1. HfSiC2 (P6_3mc): LDA theoretical minimum direct band gap 0.965 eV
2. Hg5S2Se2Te (R3m): PET-OMat-S (machine-learned potential) E_form -0.14 eV atom⁻¹
3. BiSbTe2 (P3m1), -3.6% biaxial strain in the (0001) plane: PBE+D3 (remark: doubtful) E_strained − E_unstrained 20.48 meV per atom
4. Cu2NI (C2): PET-OMAD-S (machine-learned potential) (remark: without LO-TO splitting) highest optical phonon frequency at Γ 739 cm⁻¹
5. Zn5S4Te (R3m): Stillinger-Weber (force field) bulk modulus B 106 GPa
6. WReS4 (P-6m2), at 1 GPa: r2SCAN+rVV10 average volume per atom 17.7 Å³/atom
7. alpha-quartz-type CO2: GLLB-SC (remark: doubtful) reciprocal of the direction-averaged inverse hole effective mass 1.869 m0
8. Cr2Te3 (R-3): PBEsol magnetic moment per atom 0.03 μ_B/atom [experimental value: CrTe1.5 (alloy, P-31c): saturation moment per atom = 0.72 μB (5 K, magnetisation isotherm)]